Q: What does DFT-r2SCAN give for ZrIrGa₂ [Cmcm] (spin-paired calculation)?
A: The volume per atom is 16.6 Å^3/atom.

Q: What does DFT-r2SCAN give for MnO2 [R-3m]?
A: The volume per atom is 10.9 Å^3/atom.
Measurements on MnO2 (P42/mnm) find a volume of 9.30 Å³/atom (diffraction).

Q: What does DFT-r2SCAN give for NpCoGa₅ [P4/mmm]?
A: The net magnetic moment μ is 0.00 μB/atom.

Task: estimate the G₀W₀@r2SCAN result for CsTaCl₆ [C2/c].
Answer: calculated direct–fundamental quasiparticle gap difference (G₀W₀, electron–hole interaction neglected) 0.00 eV

Task: estimate the DFT-r2SCAN result for CoAlB [P4/nmm].
Answer: density 5.28 g/cc, decomposition energy ΔE_d (compound minus competing phases) 157 meV/atom, cohesive energy 5.04 eV per atom and density of states at the Fermi level 0.34 per eV per atom

Task: estimate the vdW-DF-cx result for TlRhSnBr₆ [P1].
Answer: volume per atom 28.6 Å^3/atom

Task: estimate the DFT-r2SCAN result for beta-Ta₂H [C222].
Answer: density 15.58 g/cc, cohesive energy 6.27 eV per atom and density of states at the Fermi level 0.48 per eV per atom

Task: estimate the DFT (LDA) result for ZrVFe₄Sn₂ [P4/mmm].
Answer: formation energy from the elements -0.14 eV per atom

Task: estimate the DFT-r2SCAN result for Gd₄GeO₄ [I4/m].
Answer: volume per atom 18.4 Å^3/atom

Q: What does DFT-r2SCAN give for Ca₂Os₂Al₂B [I4/mmm]?
A: The formation energy from the elements is -0.39 eV per atom.

Task: estimate the r2SCANh result for beta-SbO₂.
Answer: calculated direct band gap 3.67 eV, density 6.68 g/cc and decomposition energy ΔE_d (compound minus competing phases) -85 meV/atom
When SbO2 (phase not stated) is measured, the density is 6.643 g/cm³ (powder, specific gravity, heated for 42 h). When SbO2 (Pna21) is measured, the band gap is 3.26 eV (powder, UV-vis absorption at room temperature).

Q: What does DFT-r2SCAN give for YbMgGe [Pnma]?
A: The density is 6.70 g/cc, the decomposition energy ΔE_d (compound minus competing phases) is 10 meV/atom, the cohesive energy is 3.20 eV per atom and the density of states at the Fermi level is 0.69 per eV per atom.